First-principles data

hexagonal ZnTe [P63mc, #186], -1.2% biaxial strain in the (10-10) plane | DD-r2SCANH | calculated energy band gap 2.62 eV [experiment: ZnTe (P63mc): band gap 2.3 eV (nanostructure, micro-photoluminescence of single nanowires at room temperature)]
Zn5Cd2STe6 [R3m, #160] | LC-ωPBE+SOC | calculated energy band gap 5.15 eV